Calculated properties

Q: What does DFT-r2SCAN give for AlB2O6Y (C2/c, No. 15)?
A: The bulk elastic modulus is 225 GPa.

Task: estimate the DFT-r2SCAN result for L12 scandium trialuminide (Pm-3m, No. 221).
Answer: mean atomic volume 17.1 A^3/atom

Q: What does r2SCAN+rVV10 give for MgSe5Si2 (P-1, No. 2)?
A: The computed band gap Eg is 1.85 eV.

Q: What does DFT-HSE06 give for BaMnNaO6Ta (F-43m, No. 216)?
A: The mean atomic volume is 11.8 A^3/atom.

Q: What does DFT-r2SCAN give for As5La2NbSr2 (Pmc21, No. 26) (non-spin-polarized)?
A: The ρ is 5.29 g/cm^3 and the cohesive energy Ec is 4.59 eV atom⁻¹.

Task: estimate the DFT-r2SCAN result for Al2BGaN4 (Pc, No. 7).
Answer: E_form -1.25 eV atom⁻¹

Task: estimate the r2SCAN+U result for Ta2MoO7 (C2/c) (remark: the magnetic order is undecided).
Answer: largest atomic magnetic moment 1.19 μB, saturation magnetization 0.20 T and energy gain of the FM state over the most stable alternative spin configuration 0.0 meV per magnetic atom

Q: What does DFT-r2SCAN give for C2CrMn4 (C2/c, No. 15)?
A: The largest atomic magnetic moment is 3.01 μB, the saturation magnetization is 0.18 T and the Fermi-level spin polarization magnitude is 17 %.

Task: estimate the DFT-r2SCAN result for AlPO4 (I-4).
Answer: mean atomic volume 13.3 A^3/atom
When AlPO4 (P3121) is measured, the volume is 12.89 Å³/atom (diffraction).

Q: What does DFT-r2SCAN give for GdTi4Fe5 (P4/mmm)?
A: The computed band gap Eg is 0.00 eV.

Q: What does DFT-r2SCAN give for CuO5Y3 (P63/mmc, No. 194)?
A: The magnetic moment per atom is 0.00 Bohr magnetons per atom.

Q: What does GW (G0W0 from HSE06) give for F4HgZn (P2/c, No. 13)?
A: The computed band gap Eg is 5.57 eV.

Q: What does r2SCAN+rVV10 give for Pt3Se2 (P21/c, No. 14)?
A: The ρ is 13.57 g/cm^3, the energy relative to the most stable decomposition products is 35 meV/atom, the cohesive energy Ec is 5.05 eV atom⁻¹ and the electronic density of states at the Fermi level N(EF) is 0.33 per eV per atom.

Q: What does r2SCAN+U give for NiCr2ZrO6 (P2/c)?
A: The computed minimum direct band gap is 2.92 eV.

Task: estimate the r2SCAN+rVV10 result for Ni(NH2SO3)2·4H2O (P-1).
Answer: ρ 2.27 g/cm^3, energy relative to the most stable decomposition products 59 meV/atom and cohesive energy Ec 3.87 eV atom⁻¹

Task: estimate the DFT-r2SCAN result for the (10-12) surface plane of Ir3U2Zn (P63/mmc, No. 194).
Answer: surface energy 1.72 J/m²

Q: What does DFT-r2SCAN give for Sb2O5 (antimony pentoxide) (C2/c, No. 15) (gap: G0W0, wavelength: 589, thickness: 500)?
A: The computed Kane energy parameter of the lowest vertical band-to-band transition is 0.00 eV.

Q: What does DFT-r2SCAN give for Cu5MoO4 (P4/mmm, No. 123)?
A: The magnetic moment per atom is 0.00 Bohr magnetons per atom.

Q: What does DFT-HSE06 give for AgNaO2Sb2Th2 (P-4m2, No. 115)?
A: The computed minimum direct band gap is 0.68 eV.

Q: What does r2SCAN+rVV10 give for Br7GePtSm (C2/m, No. 12) (remark: 4f levels left out)?
A: The computed minimum direct band gap is 1.35 eV.

Q: What does r2SCAN+U give for AgMo3O14P2 (P21/m, No. 11)?
A: The ρ is 4.41 g/cm^3 and the energy relative to the most stable decomposition products is 4 meV/atom.

Task: estimate the r2SCAN+rVV10 result for the (010) surface of Li2HgSnSe4 (Pmn21).
Answer: valence band maximum below the vacuum level 5.91 eV

Task: estimate the DFT-r2SCAN result for BaIn2Pt5 (I4/mmm, No. 139).
Answer: mean atomic volume 19.0 A^3/atom

Task: estimate the DFT-r2SCAN result for the (01-12) surface plane of FLi2N2Nb (P-3m1, No. 164).
Answer: surface energy 0.73 J/m²